Simulation summary

* RuOs₃ (P6₃/mmc), (202̄1) surface plane: r²SCAN vacuum work function 5.2 eV
* TiSnCl6 (R3): a fit to the RPA's screening (on r2SCAN's bands) screening parameter μ 1.19 Å⁻¹
* Pb₃Bi₂Te₆ (Fddd): r2SCAN+rVV10 min. optical phonon freq. -41 cm^-1, max. Gamma-point phonon frequency (incl. LO/TO splitting) 125 cm^-1
* molybdenum (Mo) (Im3̄m): r²SCAN bulk modulus B 273 GPa; vs experiment: bulk modulus 261 GPa (293 K)
* AIS (AgInS₂) (P4₁2₁2), (201) surface plane: r²SCAN surface energy γ 0.4 J/m^2
* Pt₆AlSn (Fm3̄m): Meep, on r2SCAN 193 nm extinction ratio as a wire-grid polarizer 27.9 dB, optical transmission through the wire-grid polarizer (WGP) at 193 nm 28 %
* Ca₂Se₇O₁₆ (P1): r²SCAN shear elastic modulus 12 GPa, elastic modulus (E) 30 GPa
* Tl₂InTaS₂ (R3m): r2SCAN+rVV10 E_form -0.6 eV per atom
* Ra₃AlN₃ (P6₃/m): HSE computed minimum direct band gap 0.66 eV, computed band gap in the presence of spin-orbit coupling 0.51 eV
* VNiBe₂ (Fm3̄m): GGA-PBEsol magnetization M 0.3 μB per atom
* ordered WTe₀.₅Se₀.₅S (Pm), temperature: 300: Boltzmann equation in r2SCAN+rVV10 average κ_lat (r2SCAN+vdW, 300 K) 32.08 W/m-K, lowest directional κL at 300 K (r2SCAN, phonon BTE) 2.18 W/m-K, κL anisotropy (max/min) at 300 K from the r²SCAN phonon BTE 24.42, average phonon broadening relative to mode frequency at 300 K from the BTE with the r2SCAN functional 0.20 %, r2SCAN BTE coherent share of κ_lat at 300 K 0.05 %
* La3AgIn2Se8 (Cmc21): HSE computed electronic band gap 1.6 eV
* TcH₈As₄O₁₆ (P1̄): HSE06+D3 magnetization M 0.0 μB per atom
* NaRuO₂ (Fd3̄m): SCAN volume per atom 11 Å3/atom; vs experiment: NaRuO2 (R-3m): volume 10.84 Å³/atom (diffraction)
* KAuAl₂Te₃Se (I4₁/acd): r²SCAN E_form -0.7 eV per atom
* MgAgP (F4̄3m): HSEsol computed minimum direct band gap 0.73 eV, mass density 4.88 g cm⁻³, energy above the convex hull of competing phases 34 meV atom⁻¹
* BP₄O₇N₃ (Cc): r²SCAN magnetization M 0.0 μB per atom
* InAlO₃ (P6₃/mmc): G0W0 with the Bethe-Salpeter equation (from r2SCAN) lowest direct excitonic transition energy from G₀W₀ and the Bethe–Salpeter equation 4.89 eV, computed binding energy of the exciton associated with the optical gap 0.31 eV
* GaGeSi₃As (P2₁2₁2₁): r2SCANh, of the electrons alone, at long wavelengths refractive index n 3.342, optical anisotropy Δn 0.061
* K₂HgCd₃Te₅ (P1̄): r²SCAN mass density 5.05 g cm⁻³, energy above the convex hull of competing phases 25 meV atom⁻¹, cohesive energy 2.22 eV per atom
* wurtzite ZnS (P63mc), temperature: 300: HSE phonon thermal conductivity in the direction of highest conductivity at 300 K from HSE06 Boltzmann transport calculations 37.40 W/m-K, isotopically pure mean κL at 300 K (HSE06, BTE) 39.43 W/m-K, 4ph share of the total scattering rate of heat-carrying phonons at 300 K (HSE06 phonon BTE) 20.0 %, phonon MFP at 50% of cumulative κL at 300 K from the HSE06 Boltzmann transport equation 374.4 nm, κph(300 K) along a from HSE06 Boltzmann transport calculations 35.56 W/m-K, κph,b (300 K, HSE06 BTE) 35.56 W/m-K; vs experiment: ZnS (wurtzite, P63mc): thermal conductivity 27 W/(m K) (in the basal plane)
* MnMoO4 (I41/a): r2SCAN+U max. atomic moment 4.38 μB, magnetic polarization J 0.00 T, energy change from FM to the most stable non-FM ordering -3 meV per magnetic atom
* BaAg₈ (I4/m): r²SCAN mass density 7.92 g cm⁻³, cohesive energy 2.80 eV per atom, DOS at EF 0.335 per eV per atom
* half-Heusler ScPtSb (F4̄3m): r²SCAN bulk modulus B 124 GPa
* Pb2TiVO6 (Ima2), (011) surface: r2SCAN+U surface energy γ 0.6 J/m^2
* Zn3In2As2Se2S (Imm2): r²SCAN r2SCAN-calculated ε_inf 8.23
* pyrochlore yttrium dititanate: r²SCAN mass density 4.98 g cm⁻³, energy above the convex hull of competing phases 9 meV atom⁻¹, cohesive energy 7.05 eV per atom; vs experiment: density 5.03 g/cm³ (pyrochlore, directly measured density)
* ordered Hf₀.₅Zr₀.₅C (R3̄m): r²SCAN E_form -1.0 eV per atom
* Cr₃TiO₆ (P1): r2SCAN+U shear elastic modulus 101 GPa, elastic modulus (E) 263 GPa
* CaPdSi₃ (I4mm): r²SCAN volume per atom 18 Å3/atom
* Zr₂TiCl₆ (P6₃/m), temperature: 300, grain: 20, mass of: Ti, mass: 91.2: Boltzmann equation in r2SCAN+U+rVV10, with Ti's mass set to 91.2 mean phonon Γ/ω at 300 K (r2SCAN+U BTE, atomic mass of one species altered) 0.64 %, fraction of κL due to wave-like tunneling at 300 K from the r2SCAN+U Boltzmann transport equation with one element's atomic mass altered 1.73 %, τ_4ph⁻¹/τ_tot⁻¹ of heat-carrying modes (300 K, BTE, r²SCAN+U, modified mass for one element) 4.2 %, mean free path Λ50 at which the normalised cumulative κ_lat reaches 0.5 (r²SCAN+U BTE, one element's mass modified, T = 300 K) 48.5 nm
* RbAgCdTe₂ (I4̄m2), (001) surface plane: r2SCAN+rVV10 ionization potential 2.7 eV